Computed values

At the HSE06+D3 level, monoclinic AsAuS2 (space group Pm) shows a calculated smallest direct gap of 1.348 eV.
At the GW (G0W0@PBEsol) level, tetragonal BrCs2IK2O (space group I4mm) (keeping the Cs2Rb2OIBr lattice) shows a calculated smallest direct gap of 2.770 eV.
According to LDA, monoclinic BiCaSe3 (space group C2/m) has a calculated smallest direct gap of 1.275 eV.
At the LDA level, rhombohedral ordered ZnS0.4Te0.6 (space group R3m) shows a calculated smallest direct gap of 0.359 eV.
According to LAK, rhombohedral CaCd2S5Zn2 (space group R3m) has a calculated smallest direct gap of 2.170 eV.
At the LDA level, MgZn2S3 (space group P-4m2) shows a calculated smallest direct gap of 2.200 eV.
At the r2SCAN level, trigonal Cd3Hg3S5Se (space group P3m1) (remark: doubtful: the gap is so narrow that the bands may be crossed or inverted) shows a calculated smallest direct gap of 0.119 eV.
According to HSE06, trigonal FIrS (space group P3m1) has a calculated smallest direct gap of 3.155 eV.
When LuO4V (I41/amd) is measured, the optical gap is 3.76 eV (at an unstated temperature, by optical absorption, on a single crystal). According to HSE06, zircon-type LuO4V (pressure: 6 GPa) has a calculated smallest direct gap of 4.527 eV.
According to r2SCAN, monoclinic MgS6Sr5 (space group C2/m) ([010] axis strained uniaxially by +1.2%) has a calculated smallest direct gap of 3.433 eV.
According to HSE06, AgCNS (space group C2/c) (+3% shear strain between [010] and [100]) has a calculated smallest direct gap of 3.934 eV, an energy relative to the unstrained cell of 0.442 meV/atom and a shear stress of 0.262 GPa.
According to HSE06, reidite (ZrSiO4) (space group I41/a) (at 15 GPa) has a calculated smallest direct gap of 6.263 eV.
According to BLYP, monoclinic Hf2In2O7 (space group C2/m) has a calculated smallest direct gap of 2.352 eV.
At the HISS level, tetragonal AsB2P (space group I-42d) ([110] axis strained uniaxially by -1.5%) shows a calculated smallest direct gap of 2.297 eV.
In experiments on PbSe (Fm-3m), the smallest direct gap is 0.29 eV (rocksalt, 300 K, direct). At the B3LYP level, rock salt PbSe shows a calculated smallest direct gap of 1.451 eV.
According to vdW-DF3-opt2, TaS2IBr (space group P-1) has a calculated smallest direct gap of 1.303 eV.